Computed values

At the revPBE+D3 level, Mn2SrAs2 [P-3m1, trigonal] shows a lattice parameter a of 4.145 Å and a cell parameter along the c axis of 7.163 Å. As measured, it has a = 4.306, c = 7.315 Å (X-ray diffraction). At the vdW-DF-cx level, La3Se4 [I-43d] shows a lattice parameter a of 8.981 Å. In experiments on it, a = 9.048 Å (diffraction). At the r2SCAN meta-GGA level, SmK3As2S8 [C2/c, monoclinic] shows a lattice parameter a of 10.456 Å, a cell parameter along the c axis of 8.907 Å and a β of 117.00 deg. According to BLYP, ScAg2 [I4/mmm] has a lattice parameter a of 3.647 Å and a cell parameter along the c axis of 9.044 Å. Experimentally, ScAg2 (I4/mmm) has a = 3.519, c = 8.992 Å (MoSi2 type). At the vdW-DF2 level, Bi3TeO9B [P63, hexagonal] shows a lattice parameter a of 9.106 Å and a cell parameter along the c axis of 5.917 Å. Experiment gives it a = 8.751, c = 5.898 Å (293 K, diffraction). According to rVV10, V2NaO4 [C2/c, monoclinic] has a lattice parameter a of 11.765 Å, a cell length b of 5.785 Å, a cell parameter along the c axis of 5.041 Å and a β of 105.77 deg. According to revPBE+D3, marcasite-type ruthenium diarsenide has a lattice parameter a of 5.413 Å, a cell length b of 6.152 Å and a cell parameter along the c axis of 2.942 Å. Experimentally, it has a = 5.41, b = 6.17 Å (on the paper's own axes). According to r2SCAN meta-GGA, sillenite-type Bi12GeO20 has a lattice parameter a of 10.196 Å. In the lab, it shows a = 10.146 Å (single crystal).